{"formula": "SrPbO2", "sg": "P2_1/m", "xc": "r2SCAN+rVV10", "magnetic moment [μB/atom]": 0.0}
{"formula": "Pt15SiB16", "sg": "Cm", "xc": "r²SCAN", "bulk modulus B [GPa]": 190}
{"formula": "SrTiN2", "sg": "P4/nmm", "case": "V_{N}^{0} defect, nitrogen-rich environment", "xc": "r²SCAN", "defect formation energy [eV]": 2.9}
{"formula": "potassium niobate", "sg": "R-3", "xc": "HSE", "V/N [Å3/atom]": 15, "experiment": "KNbO3 (P4mm): volume 12.98 Å³/atom (diffraction)"}